{"formula": "TaTl2AgO4", "sg": "No. 8", "xc": "PBEsol", "E_form [eV/atom]": -1.46}
{"formula": "Re2WS2Se4", "sg": "No. 8", "xc": "LDA", "remark": "doubtful: it includes the strain energy of another functional's geometry", "E_form [eV/atom]": -0.46}
{"formula": "MgGe2Zn2O5", "sg": "No. 160", "xc": "SevenNet-l3i5 (machine-learned potential)", "E_form [eV/atom]": -1.33}
{"formula": "CuScO2", "sg": "No. 113", "xc": "GAM", "E_form [eV/atom]": -1.78}
{"formula": "BaMgBiH", "sg": "P4/nmm", "xc": "HSE06", "E_form [eV/atom]": -0.75}
{"formula": "GaInScMg", "sg": "No. 47", "xc": "r2SCAN+D3(BJ)-ATM", "E_form [eV/atom]": -0.47}
{"formula": "WMo2B6", "sg": "No. 166", "xc": "RPA@r2SCAN", "E_form [eV/atom]": -0.21}
{"formula": "HP1-SiS2", "observed": "SiS2 (Ibam): formation enthalpy -250 kJ/mol, or -0.88 eV/atom (298 K, thermochemical tables)", "xc": "MACE-MPA-0+D3(BJ) (machine-learned potential)", "E_form [eV/atom]": -0.76}
{"formula": "HfSn3O8", "sg": "Pmmm", "xc": "TM", "remark": "doubtful: it includes the strain energy of another functional's geometry", "E_form [eV/atom]": -2.29}
{"formula": "Cu2Sr4N", "sg": "No. 139", "xc": "r2SCAN", "E_form [eV/atom]": -0.17}
{"formula": "MnCu2Sb", "sg": "Fm-3m", "xc": "HSE06", "E_form [eV/atom]": 0.05}
{"formula": "In3GaAsBi3", "sg": "No. 160", "xc": "r2SCAN", "E_form [eV/atom]": -0.11}
{"formula": "In3AlN4", "sg": "No. 221", "xc": "PET-OMat-S (machine-learned potential)", "E_form [eV/atom]": 0.06}
{"formula": "AlGaTaTi", "sg": "No. 47", "xc": "HSE06", "E_form [eV/atom]": -0.39}
{"formula": "AlGa2AgPr", "sg": "No. 119", "xc": "r2SCAN", "E_form [eV/atom]": -0.57}
{"formula": "MoP", "sg": "No. 194", "xc": "PBEsol", "E_form [eV/atom]": -0.70}